DFT results

| Compound | Symmetry | Case | Functional | Calculated lowest direct bandgap [eV] | experimental value |
|---|---|---|---|---|---|
| chalcopyrite magnesium silicon arsenide | - | - | LDA | 1.132 | optical gap = 1.83 eV (at an unstated temperature) |
| ZnSiN₂ (zinc silicon nitride) | R3m | -0.8% biaxial strain in the (0001) plane | HSE06@PBE | 2.251 | - |
| S1 Se1 Zr1 | - | atomically thin sheet, +1% biaxial strain in its plane | rSCAN | 1.601 | - |
| BaCaTi2O6 | P4mm | - | RPBE | 2.371 | - |
| Ga2Al2SnO8 | C2/m | +3% uniaxial strain along [001], other dimensions held | PBE | 2.286 | - |
| fluorite calcium difluoride | - | -0.75% uniaxial strain along [110] | PBE0@PBE | 10.51 | unstrained CaF2 (Fm-3m): smallest direct gap = 12.1 eV (far-UV reflectance) |
| HgZn3S2Se2 | Cm | - | vdW-DF | 0.730 | - |
| HgGa₂S₄ (mercury gallium sulfide) | I4̄ | on the lattice of HgGa2Se4 | HSE06@PBE | 1.999 | HgGa2S4 (I-4): band gap = 3.0 eV (extrapolated to 0 K, by photoluminescence excitation, on a single crystal) |
| B3N2Sb | P63/mmc | - | HSE06 | 0.319 | - |
| beta-trigermanium tetranitride | P6₃/m | - | PBEsol | 2.087 | - |
| Sc2GaAlO6 | P-6m2 | -3% biaxial strain in the (0001) plane | PBEsol | 3.507 | - |
| rhombohedral sodium metaniobate | R3c | - | B3LYP | 4.548 | NaNbO3 (Pbcm): smallest direct gap = 4.45 eV (295 K, spectroscopic ellipsometry) |
| ordered InP₀.₆As₀.₄ | R3m | -2.4% biaxial strain in the (0001) plane | PBE | 0.340 | InP0.6As0.4 (alloy, F-43m): band gap = 0.93 eV (film, 4 K, photoluminescence) |
| ordered GeS₀.₇₅Se₀.₂₅ | Imm2 | - | PBE0@PBE | 1.761 | - |
| ordered Ga₀.₂Al₀.₈As₀.₈P₀.₂ | R3m | - | rSCAN | 1.685 | - |
| As1 Ga6 P4 Sb1 | Pm | -3.6% biaxial strain in the (001) plane | HSE06@PBE | 0.806 | - |
| Sc3Ga2AlN6 | Cm | at 16 GPa | HSEsol | 3.274 | - |
| defect pyrochlore silver tantalate | - | +1.2% biaxial strain in the (110) plane | HSE06 | 3.090 | - |
| ordered MgS₀.₅Se₀.₂₅Te₀.₂₅ | P3m1 | -1.5% biaxial strain in the (0001) plane | GW (G0W0@PBE) | 2.484 | - |
| tetragonal germanium(IV) oxide | - | at 5 GPa | PBE0 | 4.554 | GeO2 (rutile, P42/mnm) at ambient pressure: band gap = 4.68 eV |
| double perovskite Ba2MgWO6 | Fm-3m | -3% uniaxial strain along [001] | PBE0@PBE | 5.371 | - |
| MoSeTe | P-6m2 | - | HSE06@PBE | 1.143 | - |
| PHF2 | P212121 | +1% biaxial strain in the (001) plane | PBE0@PBE | 5.059 | - |
| HfZrGe2O8 | C222 | on the lattice of HfZrTi2O8 | PBE | 2.624 | - |